elemental bismuth (Pnma, #62) (P21/m symmetry prior to optimization) was studied in r2SCAN, where its energy relative to the Pnma structure equals 0.00 meV/atom.
Within r2SCAN, PbSiOSe2 (P212121, #19) is found to have a volume of 25 Å³ per atom.
HfNbLiCuSn4 (Pmm2, #25) was studied in optB86b-vdW, where its formation energy equals -0.2 eV per atom.
Within SevenNet-l3i5 (machine-learned potential), GaSb2Se (R3m, #160) (remark: without LO-TO splitting) is found to have a highest zone-center phonon frequency of 164 cm⁻¹.
Within r2SCAN, ScIn2SiS2 (C2/c, #15) (under an applied pressure of 4 GPa) is found to have a volume of 21 Å³ per atom.
Within r2SCAN, Hf3TiC2S2 (P-3m1, #164) (20% unlike-species pairs, P-3m1 ordering) is found to have a density of 9.783 g/cm³, a mean distance to the nearest neighbour of 2.341 Å, a lattice constant a of 3.341 Å and a lattice constant c of 23.58 Å.
Au2NiSn (P4/mmm, #123) was studied in MACE-MPA-0 (machine-learned potential), where its lowest optical phonon at the zone centre (negative if imaginary) equals 45.91 cm⁻¹.
Tl2PdF3Cl (Amm2, #38) was studied in r2SCAN, where its lowest optical phonon at the zone centre (negative if imaginary) equals 25.33 cm⁻¹.
ZrSi5N8 (I-4, #82) was studied in PBEsol, where its calculated band gap equals 3.3 eV.
Within LDA, NaFeF3 (Cmcm) (+2% uniaxial strain along [010], other dimensions held) is found to have a calculated band gap of 0.0 eV.
Within PBEsol, CsTmS2 (R-3m, #166) is found to have a lattice constant a of 4.025 Å, a lattice constant c of 23.59 Å, a density of 5.506 g/cm³, a mean distance to the nearest neighbour of 2.897 Å, a shortest distance from Cs to its first shell of neighbours of 3.428 Å and a longest distance from Cs to its first shell of neighbours of 3.428 Å. Measurements on CsTmS2 (R-3m) find a = 4.022, c = 23.941 Å.
Within r²SCAN+rVV10, Pb5GeO8 (P-1, #2) (-2% biaxial strain parallel to (001)) (remark: doubtful) is found to have a hole mass (harmonic mean over directions) of 1.378 m_e.
Mg2Mn3S2Te3 (R3m) was studied in MACE-MPA-0 (machine-learned potential), where its volume equals 29 Å³ per atom.
Pt4NiAg (P4/mmm) (spins alternating (110) planes) was studied in r2SCAN, where its largest spin moment on one atom equals 0.995 μB and its energy relative to the ferromagnetic start equals 103.9 meV per Ni atom.
GdNi4Ga2Al (R-3m, #166) was studied in r2SCAN, where its volume equals 14 Å³ per atom.
Within rVV10, GaSF (P3m1, #156) is found to have a calculated smallest direct gap of 2.861 eV.